DFT results

According to r2SCAN, Cu4Zn3Ga2 [R-3m, rhombohedral] has a mean atomic volume of 13.6 Å3/atom.

At the r2SCANh level, rubidium molybdate [C2/m, monoclinic] shows a mean atomic volume of 20.2 Å3/atom. Experiment gives Rb2MoO4 (C2/m) a volume of 20.24 Å³/atom (diffraction).

According to r2SCAN's bands fitted to HSE06's (with spin-orbit coupling), Sr3In2P4 [Pnnm, orthorhombic] has a HSE06+SOC band gap of the bands used of 1.33 eV.

According to r2SCAN, TiOS [P213, cubic] has a κ_lat along the a axis at 300 K from the phonon Boltzmann equation in r2SCAN of 9.08 W/mK, a phonon thermal conductivity along b at 300 K from r²SCAN Boltzmann transport calculations of 9.08 W/mK, a phonon thermal conductivity along the c axis at 300 K from r2SCAN Boltzmann transport calculations of 9.08 W/mK, a r2SCAN BTE mean free path Λ50 at 50% thermal conductivity accumulation at 300 K of 25.5 nm, an average lattice thermal conductivity κL at 300 K without isotope scattering (Boltzmann transport equation, r2SCAN) of 9.17 W/mK and a four-phonon scattering rate of heat-carrying phonons normalized to their total rate at 300 K (Boltzmann equation, r2SCAN functional) of 2.5 %.

At the AMSET without the carriers' screening of phonons (r2SCAN's bands fitted to HSE06's, with spin-orbit coupling) level, ilmenite sodium bismuthate [R-3, rhombohedral] shows a relative contribution of polar optical phonons to hole scattering in the pure crystal at 600 K of 86 %, a p-type power factor anisotropy at 600 K (AMSET, best-axis peak over worst-axis value at the same doping) of 3.4, a doping-optimised p-type AMSET power factor along the most favourable axis at 600 K of 1.8 μW/(cm K²), a hole conductivity σp from AMSET (10¹⁹ holes/cm³, 600 K) of 0.00 S/cm and an AMSET carrier mobility at a p-type doping level of 10¹⁹ cm⁻³ and T = 600 K of 0.0 cm² V⁻¹ s⁻¹.

At the G0W0@r2SCAN level, BaMg2Sb2 [P-3m1] shows a calculated difference between the direct and fundamental G0W0 band gaps without excitonic effects of 0.71 eV.

At the isotropic Eliashberg theory in r2SCAN level, La3NiGa10 [Immm, orthorhombic] (spin-orbit: if heavy) shows a superconducting critical temperature Tc (isotropic Migdal–Eliashberg, r2SCAN, with any spin–orbit coupling correction) of 0.0 K.

At the r2SCAN+DMFT at 600 K with no U on the anions, paramagnetic, from the conductivity under 0.5 eV level, Sc3Ti5N8 [R-3m, rhombohedral] shows a ħω_p (DMFT, σ(ω) integrated from 0 to 0.5 eV) of 5.92 eV.

At the Boltzmann equation in r2SCAN level, chalcopyrite copper aluminum ditelluride shows a relative coherence contribution to the lattice thermal conductivity at 300 K (BTE, r2SCAN) of 1.13 %, a κL,max/κL,min at 300 K (r2SCAN, BTE) of 1.01, a minimum over directions of the lattice thermal conductivity κl at 300 K from r2SCAN Boltzmann transport of 9.70 W/mK, a r2SCAN Boltzmann-equation mean phonon linewidth relative to frequency at 300 K of 1.03 % and a r2SCAN BTE lattice thermal conductivity at 300 K, averaged over x, y and z of 9.77 W/mK. As measured, CuAlTe2 (I-42d) has a thermal conductivity of 0.032 W/(cm K) (chalcopyrite).

At the r2SCAN, with independent particles level, Pr3AsSe2 [P-3m1, trigonal] shows a thin-film extinction coefficient (k) at λ = 193 nm of 1.98, a film n at 193 nm of 2.09 and a thickness needed to block 193 nm light to OD 3 of 53 nm.

At the r2SCAN level, Ca2Ge3O8 [C2/m, monoclinic] shows a mean atomic volume of 11.6 Å3/atom.

At the r2SCAN+U level, Zn3Ni4Sb2O12 [C2/c, monoclinic] shows a K0 of 164 GPa.

At the r2SCAN level, Ni14GaSn [P4/mmm, tetragonal] shows a mean atomic volume of 11.2 Å3/atom.

According to Boltzmann equation in the hybrid HSE06, AgZn2AlS4 [I-42m, tetragonal] has a relative weight of the Wigner coherence term in κ_lat at 300 K (BTE with the HSE06 hybrid functional) of 1.82 %, a ratio of largest to smallest principal lattice thermal conductivity at 300 K from the phonon Boltzmann equation at the HSE06 level of 1.36, a phonon thermal conductivity κph in the direction where it is lowest, from the Boltzmann equation with HSE06 at 300 K of 4.12 W/mK, a HSE06 average phonon linewidth-to-frequency ratio at 300 K of 2.1 % and an average κL at 300 K (HSE06, BTE) of 5.11 W/mK.

According to HSE06, LaGaSe2 [Pm, monoclinic] has a calculated E_gap of 0.93 eV.

According to r2SCANh, Sr6Nb2O11 [P1, triclinic] has an enthalpy of formation of -3.15 eV atom⁻¹.

At the r2SCAN level, K2SiAs2 [Ibam, orthorhombic] shows a K0 of 24 GPa.

According to r2SCAN, natisite-type Li2TiGeO5 has an elastic shear modulus of 57 GPa and an elastic modulus (E) of 144 GPa.

At the r2SCANh level, zinc orthovanadate [Cmce, orthorhombic] shows a mean atomic volume of 11.0 Å3/atom.

At the the Boltzmann equation for a metal (on r2SCAN's electron-phonon coupling, with PBEsol's spin-orbit correction) level, WNi9Ga2 [P4/mmm, tetragonal] shows a r2SCAN electron mean free path at 300 K, including any spin-orbit correction of 17.8 nm, a phonon-limited electrical resistivity at 300 K of 22.11 μΩ cm, a r2SCAN square-wire resistivity ρ (w = 8 nm, T = 300 K, any SOC correction included) of 44.6 μΩ cm, a τ_Drude (300 K, r2SCAN, SOC-corrected where applicable) of 45.6 fs, a ρ_max/ρ_min over directions (r2SCAN, SOC-corrected where applicable) of 2.24 and a phonon-limited resistivity at 300 K along the most conductive direction (r2SCAN, with any spin-orbit correction) of 18.03 μΩ cm.

According to r2SCAN, Ca5Pd6Ge6 [Im-3m, cubic] has a hyperbolic window width ΔE of 0.00 eV, a chroma C* of 12, a perceptual lightness L* of 75, a redness (a*) of -11, a b* value of 6 and a lowest of the three principal plasma energies of 3.90 eV.

According to r2SCAN, from the optical spectrum, Ni3Pt2B2 [C2/m, monoclinic] has a free-carrier plasma energy of 4.59 eV.

At the HSE06 level, matlockite (lead chlorofluoride) [P4/nmm, tetragonal] shows a calculated direct band gap of 4.58 eV. When it is measured, the band gap is 5.2 eV (single crystal, reflection spectroscopy).

According to Meep, on r2SCAN, AcPd2Tl [Pmma, orthorhombic] has a WGP extinction ratio at 248 nm of 19.5 dB and a wire-grid transmittance T at λ = 248 nm of 43 %.